DFT results

GaAl3N3P (space group #8), +1.5% (010) biaxial strain / PET-MAD-S 1.6 (machine-learned potential) / lowest optical phonon at the zone centre (negative if imaginary): 160.3 cm⁻¹
ZnGa2SnN4 (space group #82) / RPA@r2SCAN / energy of formation: -0.35 eV per atom
AuAs (space group #164) / HSE12s / density of states within about 0.2 eV of the Fermi level: 0.339 states/eV per atom
SrAuIn2Ge (space group I4mm), +1% uniaxial strain along [110] / r²SCAN / density of states within about 0.2 eV of the Fermi level: 0.238 states/eV per atom / energy relative to the unstrained cell: 0.570 meV/atom / uniaxial stress, positive in tension: 0.740 GPa
Mo2ZrCN2 (space group #156) / BLYP (remark: doubtful: it includes the strain energy of another functional's geometry) / energy of formation: -0.46 eV per atom
LuTe (space group #129) / r²SCAN / resistivity times mean free path, ρλ (in the basal plane): 15.73 10⁻¹⁶ Ω m² / resistivity times mean free path, ρλ (along c): 45.32 10⁻¹⁶ Ω m²
AgAlP2Se5S (space group #1) / SevenNet-0+D3(BJ) (machine-learned potential) / bulk modulus: 25 GPa
Mg4ZnO5 (space group #71), under 6 GPa / rigid-ion Morse (force field) / volume: 9.1 Å³ per atom
RbLiH2I4 (space group #23) / r²SCAN / volume: 34.8 Å³ per atom
In5N2P3 (space group #160) / N12-SX / calculated band gap: 0.00 eV
HfZrS4 (space group #12), -1.5% [010] uniaxial strain / LDA / volume: 21.3 Å³ per atom
Cd4SSe3 (space group #8) / MACE-MPA-0 (machine-learned potential) / energy of formation: -0.64 eV per atom
AgInSe2 (space group Pmn21) / PET-OMat-S (machine-learned potential) / volume: 29.3 Å³ per atom [lab value: AgInSe2 (I-42d): volume 27.27 Å³/atom (diffraction)]
TiTe2 (space group #186), +1.5% (0001) biaxial strain / HSE06+D3(BJ) / calculated band gap: 0.00 eV [lab value: unstrained TiTe2 (P-3m1): band gap 0 eV (metallic, no gap)]
Mg4IrPtIn2 (space group #187) / HSE (remark: doubtful: it includes the strain energy of another functional's geometry) / energy of formation: -0.52 eV per atom
Rb2TiF4Cl2 (space group #12) / HSE / lattice constant a: 12.55 Å / lattice constant b: 6.144 Å / lattice constant c: 5.225 Å / density: 3.019 g/cm³ / mean distance to the nearest neighbour: 2.218 Å / β of the conventional cell: 92.90 °
PtCuNi2 (space group #123) / r2SCAN+rVV10 / volume: 11.9 Å³ per atom
GaBNP (space group #156), under 4 GPa / GGA-PBEsol (remark: without LO-TO splitting) / top optical phonon: 906 cm⁻¹
Sr2Ca2Ru4SiGe3 (space group I4mm) / r²SCAN / lowest optical phonon at the zone centre (negative if imaginary): 102.0 cm⁻¹
SnCO2Cl (space group C2/m) / HSE / calculated band gap: 3.52 eV
BaLaPt4 (space group F-43m) / HSE / density of states within about 0.2 eV of the Fermi level: 0.597 states/eV per atom
YNiAuZn (space group R3m), +1.5% biaxial strain in the (0001) plane / MS-PBEl / density of states within about 0.2 eV of the Fermi level: 0.568 states/eV per atom / mean Fermi velocity: 5.494 10⁵ m/s / energy relative to the unstrained cell: 4.668 meV/atom / mean in-plane stress, positive in tension: 2.629 GPa
RbMgTlF4 (space group #107), +2.4% biaxial strain parallel to (001), zero out-of-plane strain / r²SCAN / calculated band gap: 4.82 eV
Ga3Al2N4As (space group #8) / HSE (remark: doubtful) / calculated band gap: 0.37 eV